KScS2 (space group P-3m1) | GGA-PBEsol | heat of formation -1.79 eV per atom
HfAg2Br5Cl (space group No. 8) | HSE06+D3 | calculated band gap 3.36 eV
W3Ti3Si4 (space group No. 38) | PET-OMAD-S (machine-learned potential) (remark: without LO-TO splitting) | highest phonon wavenumber at q = 0 (without LO–TO splitting) 487 cm-1
SrRaF2 (space group No. 166) | HSE | elastic constant C13 20.34 GPa | elastic constant C33 56.15 GPa | elastic constant C44 16.68 GPa | ν_VRH 0.299 | longitudinal sound velocity v_l (polycrystalline) 3.307 km s⁻¹ | v_t (polycrystal) 1.771 km s⁻¹
RbAsS2 (space group No. 9), -1% biaxial strain in the (010) plane | GGA-PBEsol | E(ε) − E(0) 0.753 meV/atom | average in-plane normal stress (+ tensile, − compressive) -0.395 GPa
stannite copper cadmium tin sulfide (space group No. 121) | GGA-PBEsol | bulk modulus B 75 GPa
zinc aluminum selenide (ZnAl2Se4) (space group No. 121), -1% biaxial strain in the (110) plane | HISS | calculated band gap 3.51 eV; vs measured: unstrained ZnAl2Se4 (I-4): band gap = 3.52 eV (13 K, optical energy gap)
IrB3 (space group No. 187) | r²SCAN | unit cell dimension a 2.917 Å | cell parameter along the c axis 4.614 Å | crystal density 10.97 g/cm3 | mean nearest-neighbour distance 1.825 Å
WNb (space group No. 65) | AM05 | density of states N(E) averaged over approximately E_F ± 0.2 eV 0.624 states/eV per atom | avg. Fermi velocity v_F 7.562 10⁵ m/s | unscreened plasma energy averaged over polarisation directions 8.181 eV | mean ρ_0 × λ over crystal directions 6.724 10⁻¹⁶ Ω m²
BeHg2CdS4 (space group No. 8) | HSE | calculated band gap 1.56 eV
4H hexagonal silver, +1% biaxial strain in the (0001) plane | r²SCAN | mean atomic volume 17.5 Å³ per atom; vs measured: unstrained Ag (P63/mmc): volume = 18.04 Å³/atom (diffraction)
MgTiZnPt (space group F-43m) | MACE-MPA-0 (machine-learned potential) (remark: without LO-TO splitting) | highest phonon wavenumber at q = 0 (without LO–TO splitting) 289 cm-1
BaFCl (space group No. 129) | GGA-PBEsol | crystal density 4.711 g/cm3 | mean nearest-neighbour distance 2.806 Å | unit cell dimension a 4.344 Å | cell parameter along the c axis 7.165 Å | average Ba-site bond length (4 nearest neighbors) 2.623 Å; vs measured: density = 4.51 g/cm³ (tetragonal, 291 K), a = 4.416, c = 7.248 Å (diffraction)
Pb3SnSe3Te (space group R3m) | GGA-PBEsol | heat of formation -0.47 eV per atom
Zn2MgSrGe2 (space group No. 164) | r²SCAN+rVV10 | density of states N(E) averaged over approximately E_F ± 0.2 eV 0.122 states/eV per atom
VRuRhPt (space group Pmmm) | r²SCAN+SOC | heat of formation -0.41 eV per atom
LaCo2Ag (space group P4/mmm) | DFT-LDA | density of states N(E) averaged over approximately E_F ± 0.2 eV 1.279 states/eV per atom | avg. Fermi velocity v_F 2.067 10⁵ m/s | spin polarization P close to the Fermi level -77.53 % | max. atomic spin moment m_s 0.666 μ_B
AlZnPd2 (space group No. 225) | r²SCAN | crystal density 9.024 g/cm3 | mean nearest-neighbour distance 2.632 Å | avg. distance from Zn to its 12 NNs 2.768 Å
Nb2CaSrN2O4 (space group No. 107) | GGA-PBEsol | conduction-band effective mass 0.57 m₀
InV2 (space group No. 139) | r²SCAN+rVV10 | density of states N(E) averaged over approximately E_F ± 0.2 eV 0.630 states/eV per atom | avg. Fermi velocity v_F 3.820 10⁵ m/s
RuLiF6 (space group No. 149), +2.4% biaxial strain in the (0001) plane, other dimensions held | SevenNet-l3i5+D3(BJ) (machine-learned potential) (remark: without LO-TO splitting) | highest phonon wavenumber at q = 0 (without LO–TO splitting) 614 cm-1
Al3Cu4Mo (space group No. 123), on the lattice of MoRu4Al3 | r²SCAN (remark: without LO-TO splitting) | highest phonon wavenumber at q = 0 (without LO–TO splitting) 314 cm-1
Ga2B4As3Sb3 (space group No. 156) | MACE-MPA-0 (machine-learned potential) | mean atomic volume 19.4 Å³ per atom
Y2ScInN4 (space group Cmmm), -3% uniaxial strain along [010], other dimensions held | r²SCAN | calculated band gap 1.15 eV